crystal, space group, system, theory, remark, result, measured
HfTiZr2O8, I-42m, +2.25% biaxial strain in the (001) plane, B3LYP, -, calculated minimum direct energy gap 5.335 eV, -
trigonal MgCd3Zn4O8, P3m1, -2% biaxial strain in the (0001) plane, DFT-PBEsol, -, perpendicular strain ε⊥ along the (0001) normal 2.051 %, -
Ag2Cu3Al3, C2/m, at 6 GPa, DFT (r2SCAN), -, a-axis lattice constant 9.243 Å; cell parameter along the b axis 4.433 Å; unit-cell edge length c 5.620 Å; density ρ 7.423 g/cm3; avg. NN distance rNN 2.515 Å; shortest Cu–X distance (X in the first shell) 2.471 Å, -
TaNbN2, C2, -1% biaxial strain in the (010) plane, PET-MAD-S 1.6 (machine-learned potential), -, "strain energy Es 4.164 meV/atom; average in-plane normal stress (+ tensile, − compressive) -5.836 GPa", -
CsCl-type LiAu, Pm-3m, -, SevenNet-l3i5 (machine-learned potential), -, maximum zone-centre vibrational frequency of the computational cell 346.2 cm-1, -
trigonal WVSeTe3, P3m1, on the lattice of WMoSeTe3, rev-vdW-DF2, doubtful, electronic density of states near the Fermi level (within about 0.2 eV) 0.331 states/eV per atom; degree of spin polarisation around EF -38.43 %, -
monoclinic ordered GeS0.25Se0.75, Pm, +1% uniaxial strain along [010], rev-vdW-DF2, -, calculated energy band gap 0.75 eV, "GeS0.25Se0.75 (alloy, Pnma): band gap = 1.27 eV (nanostructure, diffuse reflectance)"
epsilon-GaTe, P-6m2, -, revPBE+D3, -, average volume per atom 31.8 A^3/atom, GaTe (C2/m): volume = 29.94 Å³/atom (diffraction)
Y2GeSiO7, C2/m, C2/m order with 100% unlike pairs, DFT-PBE, -, me* 0.49 m_0, -
orthorhombic Rb2Ni3S4, Fmmm, -0.75% uniaxial strain along [010], DFT-PBEsol, -, a-axis lattice constant 5.826 Å; cell parameter along the b axis 9.784 Å; unit-cell edge length c 13.61 Å; density ρ 4.071 g/cm3; avg. NN distance rNN 2.435 Å; shortest S–X distance (X in the first shell) 2.177 Å, "Rb2Ni3S4 (Fmmm): a = 5.875, b = 9.926, c = 13.649 Å (powder XRD, on the paper's own axes)"
orthorhombic Sr2BiNbO6, Amm2, -, DFT (r2SCAN), -, average volume per atom 23.0 A^3/atom, -
cubic double perovskite Cs2AgInBr6, -, -, DFT-PBEsol, -, enthalpy of formation -1.29 eV per atom, -
trigonal ordered Ge0.25Si0.75C, P3m1, -1.5% uniaxial strain along [0001], DFT-PBEsol, -, mean strain normal to the load axis 0.161 %, -
spinel CdIn2O4, -, -, DFT-PBEsol, -, a-axis lattice constant 9.209 Å; density ρ 6.908 g/cm3; avg. NN distance rNN 2.191 Å, "a = 9.167 Å (spinel), density = 6.92 g/cm³ (spinel, powder)"
hexagonal MgZnNF, P-6m2, -, PBE+D3, without LO-TO splitting, ω_max(Γ) 451 cm-1, -
monoclinic ordered SnS1.25Se0.75, Pm, Pm order with 50% unlike pairs, PBE+D3(BJ), -, calculated energy band gap 0.58 eV, "SnS1.25Se0.75 (alloy, P-3m1): optical gap = 1.71 eV (300 K, piezoreflectance)"
hexagonal Mn5Ge3, P63/mcm, -, WC, -, magnetic moment per atom 1.70 μB/atom, saturation moment per atom = 1.56 μB (Mn5Si3 type)
In2HN, R3m, on the lattice of Li2HN, DFT (r2SCAN), -, avg. NN distance rNN 1.453 Å; average distance from the In site to its first coordination shell 2.180 Å, -
tetragonal BaSrZrTiO6, P4/nmm, -, DFT-PBEsol, -, maximum zone-centre vibrational frequency of the computational cell 815.3 cm-1; E − E(F-43m ordering) -4.141 meV/atom, -
tetragonal BaSrHf2O6, P4/mmm, -, PBE0@PBE, -, calculated minimum direct energy gap 6.404 eV, -
PtPdTe4, C2/m, -1.6% biaxial strain in the (001) plane, optB88-vdW, -, electronic density of states near the Fermi level (within about 0.2 eV) 0.443 states/eV per atom, -
tetragonal BaTiO3, P4mm, -0.5% biaxial strain in the (100) plane, GW (G0W0 from PBE), -, calculated energy band gap 3.36 eV, BaTiO3 (P4mm): band gap = 3.2 eV (undoped)
TaVSe5, I4mm, -, DFT-PBEsol, -, density ρ 4.099 g/cm3; avg. NN distance rNN 2.336 Å; a-axis lattice constant 6.585 Å; unit-cell edge length c 11.71 Å; average distance from the V site to its 5 nearest neighbors 2.341 Å, -
trigonal GeTiO4, P-3m1, +1.5% uniaxial strain along [11-20], MACE-MPA-0 (machine-learned potential), -, strain energy Es 0.835 meV/atom; axial stress under uniaxial loading (tensile positive) 0.769 GPa, -